Computed values

compound  space group  case  method  remark  result  lab value
TiHfO₄  P-4m2, no. 115  -  DFT-r2SCAN  doubtful: it includes the strain energy of another functional's geometry  ΔEf -3.50 eV/atom  TiHfO4 (orthorhombic alpha-PbO2 type, disordered, Pbcn): formation enthalpy = -2034 kJ/mol (powder, 298 K, oxide-melt solution calorimetry with tabulated oxide enthalpies)
SnTiPb₂O₆  P4mm, no. 99  -3.6% uniaxial strain parallel to [001]  DFT-PBE  -  harmonic mean of the directional hole effective masses 0.563 m_0  -
IrNi3GeSi3  Pm  -  optB88-vdW  -  ΔEf -0.40 eV/atom  -
Se  P3₁21, no. 152  (0001) in-plane biaxial strain of +3%  r²SCAN+rVV10  without LO-TO splitting  highest-frequency Γ mode without LO–TO splitting 240 1/cm  unstrained Se (trigonal, P3121): highest zone-centre phonon = 233 cm⁻¹ (vibrational spectroscopy)